ordered TiPtGe₀.₇₅Si₀.₂₅ (space group Amm2, no. 38) | r²SCAN | a-axis lattice constant: 4.190 angstrom | length of lattice vector b: 8.383 angstrom | c: 11.86 angstrom | density: 9.712 g/cm3 | mean nearest-neighbour (NN) spacing: 2.551 angstrom
LaPtIn₃ (space group Fmm2, no. 42) | GGA-PBEsol | a-axis lattice constant: 6.307 angstrom | length of lattice vector b: 6.312 angstrom | density: 9.371 g/cm3 | mean nearest-neighbour (NN) spacing: 2.799 angstrom | avg. distance from La to its 12 NNs: 3.465 angstrom
YHBr₂ (space group P6₃/mmc, no. 194) | r²SCAN+D3(BJ) | a-axis lattice constant: 3.816 angstrom | c: 14.04 angstrom | density: 4.684 g/cm3 | mean nearest-neighbour (NN) spacing: 2.559 angstrom
potassium orthovanadate (K₃VO₄) (space group I-42m, no. 121), under biaxial strain of -2% in the (001) plane | r²SCAN | a-axis lattice constant: 5.484 angstrom | c: 10.56 angstrom | density: 2.428 g/cm3 | mean nearest-neighbour (NN) spacing: 2.058 angstrom | shortest bond length from O to its first coordination sphere: 1.719 angstrom | longest O bond length in the first coordination shell: 1.719 angstrom; vs lab value: unstrained K3VO4 (I-42m): a = 5.93, c = 8.11 Å (diffraction)